Computed values

When the (100) surface of Hf5ZrN6 (space group C2/m) (9.7 Å film) is calculated with PBE, the WF is 3.53 eV.
When Cs4NCl (space group P-43m, cubic) is calculated with r2SCAN, the cell volume per atom is 64.2 A^3/atom.
When the (001) surface of Ge2Si3 (space group C2/m) (16.1 Å film, hydrogen-capped) is calculated with PBE, the IP is 4.72 eV.
We ran PBE on a neutral Se vacancy (next to 3 Sn) in a sheet of HfSn2S4Se2 (27-atom cell) (remark: doubtful) and found that its EA is 5.40 eV.
When Al5In3P6As2 (space group C2, monoclinic) is calculated with PBE, the static dielectric constant is 12.1.
We ran SevenNet-l3i5 (machine-learned potential) on W3GeSi5 (space group Fmm2, orthorhombic) and found that its cell volume per atom is 14.0 A^3/atom.
We ran PBEsol on the hcp elemental magnesium (0001) surface (space group P6_3/mmc, hexagonal) (7.7-Å-thick slab) and found that its WF is 3.89 eV. As measured, it has a work function of 3.84 eV (hcp, (0001) face).
We ran r2SCAN+rVV10 on NiSb2 (nickel diantimonide) (space group Pnnm, orthorhombic) and found that its electronic density of states near the Fermi level (within about 0.2 eV) is 0.382 states/eV per atom.
We ran PET-MAD-S 1.6 (machine-learned potential) on In4Ga2As3Sb3 (space group C2, monoclinic) and found that its formation energy is -0.29 eV/atom.
We ran r2SCAN on scandium-site zirconium (ZrSc) in rocksalt scandium monophosphide (space group Fm-3m, cubic) (on 1 of 16 sublattice sites) and found that its lattice parameter a is 5.319 Å, its average distance from the dopant site to its 6 nearest neighbors is 2.652 Å and its relative change in volume per atom is -0.381 %.
We ran PBE on ScAlO3 (scandium orthoaluminate) (space group C2/m, monoclinic) and found that its minimum nearest-neighbour distance is 1.807 Å.
We ran PBEsol on the (110) surface of RuRhGa2 (space group Fm-3m) (10.6 Å film) and found that its electronic density of states near the Fermi level (within about 0.2 eV) is 0.476 states/eV per atom.
When arsenic-site sulfur (SAs) in Sb3AsSe3 (space group R3m, rhombohedral) (on 1 of 4 sublattice sites) is calculated with SCAN, the net magnetic moment of the simulation cell (spin only) is 1 Bohr magnetons and the largest local magnetic moment (spin contribution) is 0.154 Bohr magnetons.
When VZr2NbO8 (space group I-4, tetragonal) is calculated with PBEsol, the magnetic moment is 0.17 μB/atom.
We ran optB88-vdW on Sc substituting for Hf (site 1 of 2) in Hf3Nb2C5 (space group R-3m) (16.7% Sc) and found that its electronic density of states near the Fermi level (within about 0.4 eV) is 0.261 states/eV per atom.
When the LaPd2Ge2 (100) surface (space group I4/mmm, tetragonal) (6.5-Å-thick slab) is calculated with r2SCAN, the WF is 3.93 eV.
We ran PBEsol on carbon-site selenium (SeC) in δ-tungsten monocarbide (doped at 1 in 18, biaxially strained by -3% in the (0001) plane) and found that its electronic density of states near the Fermi level (within about 0.4 eV) is 0.117 states/eV per atom.
When the PtSeTe (10-10) surface (space group P-3m1, trigonal) (6.8-Å-thick slab) is calculated with PBEsol, the surface energy σ is 0.54 J/m2.
When a 2D sheet of ε-indium(II) selenide (space group P-6m2, hexagonal) (layer count 2) is calculated with HSE06@PBE, the IP is 5.99 eV.
When BiSbSe3 (space group R3m) is calculated with r2SCAN+D3(BJ), the cell volume per atom is 28.0 A^3/atom.
We ran PBE on scheelite-type YVO4 (space group I41/a) and found that its static dielectric constant is 17.5. Measurements on YVO4 (I41/amd) find a static permittivity of 9.9 (polycrystal, microwave dielectric measurement).
When a neutral Ti vacancy in TiPtSi (space group Pnma) (24-atom cell, from the pure elements) is calculated with r2SCAN, the formation energy is 3.11 eV.
When Sn2Mo2S7Se (space group P3m1, trigonal) is calculated with PBE+D3(BJ), the lattice parameter a is 3.368 Å and the c is 24.13 Å.
We ran rev-vdW-DF2 on GeC5 (space group P3m1, trigonal) and found that its theoretical electronic band gap is 1.10 eV.